First-principles data

RPBE gives Sr2BaO3 in #164 an elastic stiffness constant C33 of 139.7 GPa, an elastic stiffness constant C44 of 46.74 GPa, a ν_H of 0.231, a longitudinal sound speed in the polycrystalline material of 5.144 km s⁻¹, a v_t (polycrystal) of 3.043 km s⁻¹ and a θ_D from the mean sound velocity of 372.1 K. PET-OMat-S (machine-learned potential) predicts that ordered NiSi0.25Ge0.75 in #31 (uniaxially strained by +3% along [001], zero transverse strain) has an E(ε) − E(0) of 5.994 meV/atom and a uniaxial stress (+ tensile, − compressive) of 4.676 GPa. r2SCAN meta-GGA predicts that Cr3FeC4 in #47 has a near-Fermi-level density of states (DOS, window half-width ≈ 0.2 eV) of 0.459 states/eV per atom, a spin polarisation near the Fermi level of 3.20 % and a maximum local spin moment of 2.177 μB. GGA-PBEsol gives Cs2O6IBr in #8 an electron effective mass m* of 0.67 m₀. GGA-PBEsol gives B2 AlCo a mean atomic volume of 11.3 Å^3/atom. GGA-PBE predicts that ordered In0.5Al0.5Sb in #160 has a calculated band gap of 0.20 eV. r2SCAN meta-GGA predicts that a sheet of W2SeTe3 (remark: doubtful) has a VBM depth below vacuum of 5.04 eV. As measured, HgTe (zinc blende, F-43m) has a highest zone-centre phonon of 116 cm⁻¹ (film, 1.5 K, resonant Raman scattering). GGA-PBE gives wurtzite HgTe (fixed CdTe cell) (remark: without LO-TO splitting) a top zone-centre optical mode of 129 1/cm. GGA-PBE gives HfTaW in Imma (on the lattice of HfVW) a mean NN distance of 2.783 Å and a mean Ta-site bond distance (CN = 6) of 2.636 Å. GGA-PBEsol gives Ba2CaAs2 in Cmc21 a mean atomic volume of 34.6 Å^3/atom. Experimentally, CdSe0.4Te0.6 (alloy) at ambient pressure has a band gap of 1.32 eV (minimum of gap versus composition). HSE06 hybrid DFT predicts that ordered CdSe0.4Te0.6 in #119 (at a pressure of 1 GPa) has a calculated band gap of 1.32 eV. HSE03 predicts that a nanosheet of SnSe2 has an electron affinity (EA) of 5.22 eV. GGA-PBEsol predicts that Ta2LiNaO6 in #146 has a directionally averaged hole effective mass (harmonic mean) of 2.304 m₀. PBE+D3 gives Sn3S2Se4 in #156 an electron effective mass m* of 0.35 m₀. PET-MAD-S 1.6 (machine-learned potential) gives GaBAsSb in #25 (remark: without LO-TO splitting) a top zone-centre optical mode of 573 1/cm. GGA-PBEsol gives AuSbV2O7 in #5 an E_f of -1.78 eV per atom.